Simulation summary

ScAl3N4 in P3m1 | LDA | volume 11.0 Å³/atom
rhombohedral Sc2BiAlO6 in R3 | GGA-PBE | volume 12.2 Å³/atom
rock-salt silver chloride in Fm-3m, (001)-plane biaxial strain: -0.5% | GFN1-xTB (tight binding) | volume 21.6 Å³/atom; vs experiment: unstrained AgCl (Fm-3m): volume = 21.33 Å³/atom (diffraction)
InGaAs2 in P3m1, -3% biaxial strain in the (10-10) plane | PBEsol+D3(BJ) | volume 23.9 Å³/atom
zinc-blende AlAs in F-43m | RPBE+D4 | volume 22.3 Å³/atom; vs experiment: volume = 22.67 Å³/atom (diffraction)
Ta2MoN3 in P3 | GGA-PBEsol | volume 11.0 Å³/atom
CoPd3GeSi3 in Pm | PET-MAD-S 1.6 (machine-learned potential) | volume 14.2 Å³/atom
tetragonal tungsten(VI) oxide in P4/ncc | r²SCAN | volume 13.5 Å³/atom; vs experiment: volume = 13.74 Å³/atom (diffraction)
trigonal Cd2FeClBr5 in P3m1, (0001)-plane biaxial strain: -1.5% | rVV10 | volume 26.8 Å³/atom
hexagonal ferric chloride (FeCl3) in P63/mcm | rev-vdW-DF2 | volume 21.0 Å³/atom; vs experiment: FeCl3 (R-3): volume = 23.12 Å³/atom (diffraction)
cubic barium iridate (BaIrO3) in Pm-3m | GGA-PBEsol | volume 12.9 Å³/atom; vs experiment: volume = 13.79 Å³/atom (diffraction)
rhombohedral Ge2Si3C3Sn2 in R3m, (0001)-plane biaxial strain: +1% | PET-OMat-S (machine-learned potential) | volume 17.4 Å³/atom